First-principles data

ordered Ta0.5Nb0.5VN2 in Pmm2 by DFT-PBEsol → a 2.848 Å, b 5.498 Å, lattice parameter c 4.900 Å, calculated density 9.344 g/cm^3, average nearest-neighbor distance 2.119 Å, minimum first-shell distance around N 2.116 Å
InAl5N6 in Cm by SevenNet-0 (machine-learned potential) → average volume per atom 11 Å^3/atom
Zr2Ni in I4/mcm, at a pressure of 4.5 GPa by EAM (force field) → average volume per atom 17 Å^3/atom; vs experiment: Zr2Ni (I4/mcm) at ambient pressure: volume 18.47 Å³/atom (diffraction)
TiSiN2O in Cm by SevenNet-0 (machine-learned potential) (remark: without LO-TO splitting) → maximum zone-center phonon frequency (no LO-TO splitting) 997 1/cm
Mo2S3Se in P3m1, -3% uniaxial strain along [0001], other dimensions held by PBE+D3(BJ) → harmonic mean of the directional hole effective masses 0.641 m_0, strain energy 4.428 meV per atom, σ (uniaxial, tension positive) -2.615 GPa
ordered GeS1.5Se0.5, nanosheet, in the Sn2S3Se lattice by LAK (remark: doubtful) → electron affinity χ 5.8 eV
Y3Co13B2 in P6/mmm by DFT-PBE → total magnetic moment per atom 0.8 Bohr magnetons per atom
SnNiPF in P4/mmm by hybrid DFT (HSE06) → calculated band gap 0.0 eV
BaSc2ZrS4 in C2/m, +0.75% biaxial strain in the (001) plane by DFT-PBEsol → mean density of states in a window of roughly ±0.2 eV centred on EF 0.407 states/eV per atom
Pb4Sn3Ge in P-43m by DFT-PBEsol → heat of formation 0.2 eV per atom
Ru2Si in P63/mmc, at a pressure of 3 GPa by DFT-PBE → average volume per atom 13 Å^3/atom
wurtzite GaP in P63mc by TPSS → average volume per atom 21 Å^3/atom; vs experiment: GaP (F-43m): volume 20.24 Å³/atom (diffraction)